Within SCAN, WMo3SeSTe6 (Pm) (remark: doubtful: it includes the strain energy of another functional's geometry) is found to have a ΔE_f of -0.34 eV per atom. NiCoLa2 (R3m, no. 160) was studied in PET-OMat-S (machine-learned potential), where its ΔE_f equals -0.19 eV per atom. PbSnBa2O6 (Fm-3m, no. 225) was studied in PBEsol, where its ΔE_f equals -2.04 eV per atom. BiSnSbTe4 (R-3m, no. 166) was studied in rVV10, where its ΔE_f equals -0.21 eV per atom. Within PBEsol, ordered K0.5Na2.5Sb (P3m1, no. 156) is found to have a ΔE_f of -0.42 eV per atom. Within WC, HfTi2SiO8 (Pm) is found to have a ΔE_f of -3.22 eV per atom. Within PBE, MnP-type NiSi (Pnma, no. 62) (remark: doubtful: it includes the strain energy of another functional's geometry) is found to have a ΔE_f of -0.48 eV per atom. As measured, it has a formation enthalpy of -20.5 kcal/mol, or -0.444 eV/atom (298 K). Within PBE, ordered Sc1.5Al0.5YN3 (C2, no. 5) is found to have a ΔE_f of -1.58 eV per atom. Within PET-OMAD-S (machine-learned potential), LaSn2Pb (P4/mmm) is found to have a ΔE_f of -0.51 eV per atom. Within PBE, ordered Al0.5In0.5ScO3 (Cm, no. 8) (remark: doubtful: it includes the strain energy of another functional's geometry) is found to have a ΔE_f of -2.78 eV per atom. CuTa (R-3m, no. 166) was studied in PET-OMAD-S (machine-learned potential), where its ΔE_f equals 0.26 eV per atom. SnRbCsI2Br4 (I-4m2, no. 119) was studied in revTPSS, where its ΔE_f equals -1.26 eV per atom. Within PBEsol, ordered BaZr0.5Ti0.5O3 (Fm-3m, no. 225) is found to have a ΔE_f of -3.31 eV per atom. ordered Si0.5Ge0.5 (Pnma, no. 62) was studied in rev-vdW-DF2 (remark: doubtful: it includes the strain energy of another functional's geometry), where its ΔE_f equals 0.03 eV per atom. Within SevenNet-0 (machine-learned potential), ordered Sn0.5Ge0.5O2 (Cmmm, no. 65) is found to have a ΔE_f of -1.64 eV per atom. Within LDA, a freestanding sheet of Mo3Se2S4 (P1, no. 1) (layer number N = 1) (remark: doubtful: it includes the strain energy of another functional's geometry) is found to have a ΔE_f of -0.97 eV per atom. L12 GaFe3 was studied in PBEsol, where its ΔE_f equals -0.14 eV per atom. Within MACE-MPA-0 (machine-learned potential), CdPbS2O6 (Pm, no. 6) is found to have a ΔE_f of -1.37 eV per atom. PdPtTe4 (P21/c, no. 14) was studied in WC (remark: doubtful: it includes the strain energy of another functional's geometry), where its ΔE_f equals -0.28 eV per atom. WTi2Si6 (C222, no. 21) was studied in PBEsol, where its ΔE_f equals -0.60 eV per atom. Ga6P3Sb2As (Pm, no. 6) was studied in MACE-MPA-0 (machine-learned potential), where its ΔE_f equals -0.29 eV per atom. Within vdW-DF-cx, TiZrHfSe6 (P312, no. 149) (remark: doubtful: it includes the strain energy of another functional's geometry) is found to have a ΔE_f of -1.33 eV per atom. Within MACE-MPA-0 (machine-learned potential), Al2CuMg (Cmcm, no. 63) is found to have a ΔE_f of -0.17 eV per atom. In the lab, it shows a formation enthalpy of -63.22 kJ/mol. NbWMo2O8 (P1) was studied in LDA, where its ΔE_f equals -2.46 eV per atom.